Calculated properties

Ca₂SnO₄ (calcium orthostannate) (Pbam) | SCAN (remark: doubtful: it includes the strain energy of another functional's geometry) | energy of formation: -2.8 eV/atom
Mg2SnSe3 (Immm), on the lattice of Mg2SnS3 | DFT (PBEsol) (remark: doubtful: the gap is so narrow that the bands may be inverted) | mean electron mass: 0.32 m_e
α-cristobalite silica, uniaxial strain ∥ [100]: +1.2% | DFT (PBEsol) | mean electron mass: 0.55 m_e; vs expt.: SiO2 (amorphous): electron mass 0.5 m_e (film, tunnelling effective mass, thermally grown thin oxide, Fowler-Nordheim tunnelling)
Co4GeSi3 (R3), +1.5% shear strain between [0001] and [11-20] | DFT (PBEsol) | mean distance to the nearest neighbour: 2.307 Å | shortest distance from Co to its first shell of neighbours: 2.289 Å | longest distance from Co to its first shell of neighbours: 2.777 Å
CdB₂ZrO₆ (R-3), ε_biax = -1% in the (0001) plane | rVV10 | hole mass (harmonic mean over directions): 1.221 m_e
P (Cmce), +1% biaxial strain in the (010) plane | PBE+D3(BJ) | lowest optical phonon at the zone centre (negative if imaginary): 93.05 cm⁻¹
CeNO₄ (Cmcm), uniaxial strain ∥ [100]: +3% | DFT (PBE) | volume: 17 Å³/atom
Ca₂TiNbO₆ (P4/mmm) | DFT (PBE) | energy of formation: -3.0 eV/atom
CaMn₂PAs (P3m1), at 4 GPa | DFT (PBEsol) | volume: 17 Å³/atom
Pt₄GeSi₃ (Pm) | SevenNet-l3i5 (machine-learned potential) | energy of formation: -0.6 eV/atom
Hf3Mo2CrN6 (P3m1), -2% uniaxial strain along [11-20] | DFT (PBEsol) (remark: not the ground state) | density of states within about 0.4 eV of the Fermi level: 0.420 states/eV per atom | spin polarisation near the Fermi level: 6.33 % | largest spin moment on one atom: 1.510 μB | energy relative to the unstrained cell: 5.025 meV/atom | uniaxial stress, positive in tension: -7.233 GPa
TiSSe, sheet | HSEsol (remark: doubtful: this k-mesh is coarse for a metal) | work function: 5.3 eV
Pt2Si (P63/mmc) | DFT (PBEsol) | lattice constant a: 4.083 Å | lattice constant c: 6.070 Å | density: 15.85 g/cm³ | mean distance to the nearest neighbour: 2.506 Å | shortest distance from Pt to its first shell of neighbours: 2.357 Å | longest distance from Pt to its first shell of neighbours: 3.035 Å; vs expt.: Pt2Si (α, ZrH2 type, I4/mmm): density 15.196 g/cm³ (at 34 at.% Si, X-ray density)
CaMg₄Ta (P-6m2), at the lattice parameters of CaMg₄Hf | revPBE | density of states within about 0.4 eV of the Fermi level: 0.820 states/eV per atom
Li₂HgGa₂As (P3m1) | DFT (PBE) | theoretical band gap: 0.0 eV
SiGe (R-3m) | HSE06@PBE | theoretical smallest direct gap: 1.403 eV
MnZnTe2 (P-6m2) | DFT (PBE) | volume: 30 Å³/atom
Ti₂N₂O (Cmc2₁) | MACE-MPA-0 (machine-learned potential) | shear modulus (Hill average): 25.72 GPa | Young's modulus (Hill average): 68.69 GPa | Poisson's ratio (Hill average): 0.335 | longitudinal speed of sound in a polycrystal: 6.140 km/s | transverse speed of sound in a polycrystal: 3.056 km/s | elastic Debye temperature: 398.2 K
SnSSe, sheet | MS2 (remark: doubtful) | ionization energy: 6.6 eV
RuFe₄ (Fmmm), +3.6% shear, axes [001] and [100] | MACE-MPA-0 (machine-learned potential) | energy relative to the unstrained cell: 6.842 meV/atom | shear stress: 4.869 GPa
WP (P-6m2) | PET-OMat-S (machine-learned potential) | volume: 15 Å³/atom; vs expt.: WP (Pnma): volume 14.39 Å³/atom (diffraction)
zincblende cadmium telluride, uniaxial strain ∥ [110]: +2.4% | PET-OMat-S+D3(BJ) (machine-learned potential) | volume: 35 Å³/atom; vs expt.: unstrained CdTe (F-43m): volume 34.01 Å³/atom (diffraction)
Ag2Sb2S3Te3 (Cm) | vdW-DF2 | volume: 33 Å³/atom
SrPbTi₂O₆ (P4/mmm) | hybrid DFT (HSE06) | theoretical smallest direct gap: 3.398 eV